Within DFT-PBE, O6 Si2 Sn1 (space group C222) (remark: doubtful) is found to have a hole mass (harmonic mean over directions) of 1.976 m_e.
Within SevenNet-0 (machine-learned potential), trinickel boride (space group R-3c) is found to have a bulk modulus of 184 GPa.
Within DFT-PBEsol, Hg3 Sb1 (space group Pmmm) (remark: without LO-TO splitting) is found to have a highest zone-center phonon of 129 cm⁻¹.
O3 Ru1 Ti1 (space group R3c) (external pressure of 5 GPa) was studied in revPBE, where its theoretical band gap equals 0.3 eV.
Within DFT-PBEsol, Co5 Ge4 Ni3 (space group Pmm2) is found to have a volume of 11 Å³ per atom.
CsCl-type ZrRh (external pressure of 4 GPa) was studied in DFT-PBEsol, where its theoretical band gap equals 0.0 eV. In the lab, ZrRh (phase not stated) at ambient pressure shows a band gap of 0 eV (a metal, no gap).
BeS2 (space group Cccm) (+4.5% biaxial strain in the (001) plane, other dimensions held) was studied in DFT-PBEsol, where its electron effective mass equals 0.27 electron masses.
Within DFT-PBEsol, β′-MoO3 (space group P21/c) (-0.5% biaxial strain in the (001) plane) is found to have a longest distance from O to its first shell of neighbours of 1.898 Å and a strain normal to the (001) plane of 0.103 %.
Within GFN1-xTB (tight binding), GeBi2Te4 (space group R-3m) (+2% biaxial strain in the (0001) plane) is found to have a volume of 28 Å³ per atom. Experiment gives unstrained GeBi2Te4 (R-3m) a volume of 29.61 Å³/atom (diffraction).
Ca1 Hf1 O6 Pb1 Ti1 (space group P-421m) was studied in DFT-PBE, where its volume equals 13 Å³ per atom.
Within DFT-PBE, a sheet of BiInBr6 (+1.2% biaxial strain in its plane) is found to have an electron affinity of 4.1 eV.
CsCl-type nickel monosilicide was studied in SevenNet-l3i5 (machine-learned potential) (remark: without LO-TO splitting), where its highest zone-center phonon equals 199 cm⁻¹. Measurements on NiSi (Pnma) find a highest zone-centre phonon of 398 cm⁻¹ (film, Raman scattering at room temperature).
Within DFT (LDA), Bi1 In2 Sb1 (space group P4mm) (-1.2% isotropic strain within the (110) plane) is found to have a mean in-plane stress, positive in tension of -0.773 GPa.
Ir1 O6 Sr2 Ti1 (space group P4/mmm) was studied in DFT-PBEsol, where its density of states within about 0.2 eV of the Fermi level equals 0.374 states/eV per atom.
tin dioxide (space group C2221) was studied in HSEsol, where its theoretical smallest direct gap equals 3.857 eV. Measurements on SnO2 (P42/mnm) find a band gap of 3.5 eV (approximate).
Within SevenNet-0 (machine-learned potential), CaCdS2O8 (space group Amm2) (+2.4% uniaxial strain along [100]) is found to have an energy relative to the unstrained cell of 2.350 meV/atom and a uniaxial stress, positive in tension of 2.291 GPa.